DFT results

Calculations on Mn₃WO₆ [R3̄, #148] with r2SCAN+U yield a mean linear thermal expansion (100 K) of 6.5 ppm/K, a mean linear thermal expansion (200 K) of 10.1 ppm/K, a mean linear thermal expansion (300 K) of 11.5 ppm/K, a mean linear thermal expansion (400 K) of 12.2 ppm/K, a mean linear thermal expansion (500 K) of 12.6 ppm/K and a mean linear thermal expansion (700 K) of 13.0 ppm/K.
With DFT (r2SCAN), we obtain for Zr₂Ga [I4/mcm, #140] a mean linear thermal expansion (1000 K) of 10.2 ppm/K.
With DFT (r2SCAN), we obtain for CuGeAsSe [R3m, #160] a mean linear thermal expansion (100 K) of 4.8 ppm/K, a mean linear thermal expansion (200 K) of 8.2 ppm/K, a mean linear thermal expansion (300 K) of 9.1 ppm/K, a mean linear thermal expansion (400 K) of 9.5 ppm/K, a mean linear thermal expansion (500 K) of 9.7 ppm/K and a mean linear thermal expansion (700 K) of 9.9 ppm/K.
Calculations on fcc gold with DFT (r2SCAN) yield a mean linear thermal expansion (100 K) of 17.0 ppm/K, a mean linear thermal expansion (200 K) of 18.5 ppm/K, a mean linear thermal expansion (300 K) of 18.8 ppm/K, a mean linear thermal expansion (400 K) of 19.0 ppm/K, a mean linear thermal expansion (500 K) of 19.0 ppm/K and a mean linear thermal expansion (700 K) of 19.1 ppm/K. In experiments on it, the linear thermal expansion coefficient is 14.5 10⁻⁶/K (298 to 523 K).
Calculations on Ba₃Nb₂O₇ [I4/mmm, #139] with DFT (r2SCAN) yield a mean linear thermal expansion (1000 K) of 10.4 ppm/K and a mean linear thermal expansion (1300 K) of 10.5 ppm/K.
With DFT (r2SCAN), we obtain for Ni3Sn4 [C2/m] a mean linear thermal expansion (1000 K) of 14.6 ppm/K.
Calculations on fergusonite gadolinium tantalate [C2/c, #15] with DFT (r2SCAN) yield a mean linear thermal expansion (100 K) of 4.4 ppm/K, a mean linear thermal expansion (200 K) of 7.1 ppm/K, a mean linear thermal expansion (300 K) of 8.3 ppm/K, a mean linear thermal expansion (400 K) of 8.9 ppm/K, a mean linear thermal expansion (500 K) of 9.3 ppm/K and a mean linear thermal expansion (700 K) of 9.6 ppm/K.
Calculations on Ba₂MnTe₃ [Pnma, #62] with r2SCAN+rVV10 yield a mean linear thermal expansion (100 K) of 12.8 ppm/K, a mean linear thermal expansion (200 K) of 14.6 ppm/K, a mean linear thermal expansion (300 K) of 15.0 ppm/K, a mean linear thermal expansion (400 K) of 15.1 ppm/K, a mean linear thermal expansion (500 K) of 15.2 ppm/K and a mean linear thermal expansion (700 K) of 15.3 ppm/K.
With DFT (r2SCAN), we obtain for ortho-II YBCO6.5 a mean linear thermal expansion (100 K) of 9.0 ppm/K, a mean linear thermal expansion (200 K) of 12.9 ppm/K, a mean linear thermal expansion (300 K) of 14.3 ppm/K, a mean linear thermal expansion (400 K) of 15.0 ppm/K, a mean linear thermal expansion (500 K) of 15.3 ppm/K and a mean linear thermal expansion (700 K) of 15.7 ppm/K.
With DFT (r2SCAN), we obtain for Heusler Ni2ZrIn [Fm-3m] a mean linear thermal expansion (100 K) of 9.2 ppm/K, a mean linear thermal expansion (200 K) of 11.8 ppm/K, a mean linear thermal expansion (300 K) of 12.5 ppm/K, a mean linear thermal expansion (400 K) of 12.7 ppm/K, a mean linear thermal expansion (500 K) of 12.9 ppm/K and a mean linear thermal expansion (700 K) of 13.0 ppm/K.
With DFT (r2SCAN), we obtain for YGe₃ [Cmcm, #63] a mean linear thermal expansion (100 K) of 13.7 ppm/K, a mean linear thermal expansion (200 K) of 16.5 ppm/K, a mean linear thermal expansion (300 K) of 17.2 ppm/K, a mean linear thermal expansion (400 K) of 17.5 ppm/K and a mean linear thermal expansion (500 K) of 17.7 ppm/K.
Calculations on HgCd₃Te₄ [P4̄3m, #215] with r2SCAN+rVV10 yield a mean linear thermal expansion (100 K) of 2.0 ppm/K, a mean linear thermal expansion (200 K) of 3.8 ppm/K, a mean linear thermal expansion (300 K) of 4.2 ppm/K, a mean linear thermal expansion (400 K) of 4.4 ppm/K, a mean linear thermal expansion (500 K) of 4.4 ppm/K and a mean linear thermal expansion (700 K) of 4.5 ppm/K.
With DFT (r2SCAN), we obtain for Mg₄Ir₇As₆ [Im3̄m, #229] a mean linear thermal expansion (100 K) of 7.3 ppm/K, a mean linear thermal expansion (200 K) of 10.0 ppm/K, a mean linear thermal expansion (300 K) of 10.7 ppm/K, a mean linear thermal expansion (400 K) of 11.0 ppm/K, a mean linear thermal expansion (500 K) of 11.2 ppm/K and a mean linear thermal expansion (700 K) of 11.3 ppm/K.
Calculations on BeCN₂ [I4̄2d, #122] with DFT (r2SCAN) yield a mean linear thermal expansion (200 K) of 3.9 ppm/K, a mean linear thermal expansion (300 K) of 5.9 ppm/K, a mean linear thermal expansion (400 K) of 7.1 ppm/K, a mean linear thermal expansion (500 K) of 7.8 ppm/K, a mean linear thermal expansion (700 K) of 8.6 ppm/K and a mean linear thermal expansion (1000 K) of 9.2 ppm/K.
With DFT (r2SCAN), we obtain for η-AuSn₄ [Ccce, #68] a mean linear thermal expansion (100 K) of 17.5 ppm/K, a mean linear thermal expansion (200 K) of 19.5 ppm/K, a mean linear thermal expansion (300 K) of 19.9 ppm/K, a mean linear thermal expansion (400 K) of 20.0 ppm/K and a mean linear thermal expansion (500 K) of 20.0 ppm/K. In experiments on it, the linear thermal expansion coefficient is 19.7 10⁻⁶/K (298 K, Bond X-ray diffractometry).
With DFT (r2SCAN), we obtain for CaCdGe [P-62m] a mean linear thermal expansion (1000 K) of 18.6 ppm/K.